DFT results

- TaNbMoRh (F-43m): DFT-r2SCAN total EPC strength λ 0.935, electronic mean free path ℓ at 300 K 2.676 nm
- BaSrCu2S2F2 (P4mm): BEEF-vdW formation enthalpy -2.16 eV per atom
- bismuth antimonate (BiSbO4) (I4_1/a): DFT (LDA) (remark: doubtful: the cell is unstable against strain in DFT) second-order elastic constant C11 202.5 GPa, second-order elastic constant C12 157.5 GPa, second-order elastic constant C13 84.00 GPa, second-order elastic constant C33 174.7 GPa, second-order elastic constant C44 25.69 GPa
- Pt9CdIn2 (P-3m1): DFT-r2SCAN volume per atom 16.1 Å3/atom
- In3GaAlN5 (R3m), +1.5% biaxial strain in the (10-10) plane: DFT-PBEsol lowest optical phonon frequency at Γ (imaginary shown as negative) 57.29 cm^-1
- Sr2CrNbO6 (C2/m), at 2 GPa: DFT-HSE06 (remark: not the ground state) magnetization M 0.30 Bohr magnetons per atom
- cubic perovskite potassium tantalum oxide, +3.6% shear strain between [001] and [110]: DFT-PBEsol computed energy band gap 2.06 eV; vs experimental value: unstrained KTaO3 (perovskite, Pm-3m): band gap 3.6 eV
- CaLa2SiN (P4/mmm): DFT-HSE06 computed energy band gap 0.00 eV
- InAlSe2Te (Cm), -1.6% biaxial strain in the (001) plane: rVV10 DOS within ~0.2 eV of E_F 0.140 states/eV per atom, elastic strain energy 4.390 meV per atom, mean in-plane normal stress in the tension-positive convention -1.631 GPa
- half-Heusler TiIrSb, +2.4% uniaxial strain along [110]: DFT-r2SCAN elastic strain energy 6.476 meV per atom, uniaxial stress (tension positive) 4.626 GPa
- Rh2Co3Ni (C2/m): DFT-r2SCAN magnetization M 1.38 Bohr magnetons per atom
- aluminium niobate (AlNbO4) (I4_1md): DFT-r2SCAN volume per atom 10.3 Å3/atom
- Zn2HfO4 (Imma): DFT-HSE06 computed minimum vertical band gap 4.349 eV
- rock-salt GaTe (Fm-3m): AM05 (remark: without LO-TO splitting) top zone-centre optical mode 85 cm^-1; vs experimental value: GaTe (monoclinic layered, C2/m): highest zone-centre phonon 283 cm⁻¹ (single crystal, 300 K, micro-Raman)
- Sc2ZnPd (Fm-3m): DFT-PBEsol (remark: without LO-TO splitting) top zone-centre optical mode 230 cm^-1
- Ni2AuCu (P4/mmm): DFT-PBEsol longitudinal sound velocity v_l (polycrystalline) 4.776 km/s, S-wave velocity of the polycrystalline material 2.335 km/s, Θ_D (elastic) 338.7 K
- Ca2Ga3 (Immm): SOGGA volume per atom 22.3 Å3/atom
- V5Al (Cmmm), at 15 GPa: DFT-HSE06 (remark: without LO-TO splitting) top zone-centre optical mode 434 cm^-1
- Sn3Si3N8 (R-3m): DFT-PBEsol second-order elastic constant C13 96.23 GPa, second-order elastic constant C33 516.5 GPa, second-order elastic constant C44 124.2 GPa, ν (Hill average) 0.247, hardness (Vickers, empirical estimate) 20.79 GPa, longitudinal sound velocity v_l (polycrystalline) 8.150 km/s
- FrNa2AsSe4 (I-42m): DFT-r2SCAN lowest optical phonon frequency at Γ (imaginary shown as negative) 27.85 cm^-1, average ε_∞ 4.111, long-wavelength index of refraction (isotropic average) 2.028
- SrSe4 (Cmmm): DFT-HSE06 (remark: doubtful: it relaxed to a cell whose proportions differ from the given one's by over 8%) K_0 9 GPa
- CaGeTe2 (R-3m): DFT-PBEsol lowest optical phonon frequency at Γ (imaginary shown as negative) 76.58 cm^-1, average ε_∞ 13.71, long-wavelength index of refraction (isotropic average) 3.702
- Ga3AlPSb3 (Amm2), on the lattice of Ga3AlPAs3: DFT-HSE06 computed minimum vertical band gap 0.612 eV
- AlGa2Ge (P4/mmm): MS-B86bl formation enthalpy 0.06 eV per atom
- LaCuO2 (P6_3/mmc), +0.5% biaxial strain in the (0001) plane: DFT-PBEsol elastic strain energy 0.338 meV per atom, mean in-plane normal stress in the tension-positive convention 0.863 GPa
- Ta2WSi6 (C222): r²SCAN+SOC formation enthalpy -0.37 eV per atom
- AZTS (Ag2ZnSnS4) (Pc), -0.75% biaxial strain in the (001) plane: DFT-HSE06 unit-cell edge length a 6.578 angstrom, b-axis lattice constant 6.830 angstrom, lattice constant c 10.56 angstrom, mass density 4.726 g/cm^3, average nearest-neighbor distance 2.407 angstrom, shortest Sn–X distance (X in the first shell) 2.400 angstrom; vs experimental value: unstrained Ag2ZnSnS4 (pirquitasite, I-4): density 4.822 g/cm³ (X-ray density, natural mineral)
- I-copper tungsten sulfide: r²SCAN+rVV10 formation enthalpy -0.59 eV per atom
- BSH (P2_1/m), on the lattice of BSF: rVV10 computed energy band gap 3.17 eV
- SrBi2O4 (C2/m), +1.5% biaxial strain in the (100) plane: r²SCAN+D3(BJ) lowest optical phonon frequency at Γ (imaginary shown as negative) 34.42 cm^-1
- HfVCS (P-6m2), on the lattice of HfNbCS: PBEsol+DMFT largest lasting magnetic moment of any d shell in the paramagnetic regime 0.578 Bohr magnetons, max. instantaneous d moment 1.934 Bohr magnetons, mass enhancement factor 1.522
- PdNiSi4 (R-3m): TPSS volume per atom 14.6 Å3/atom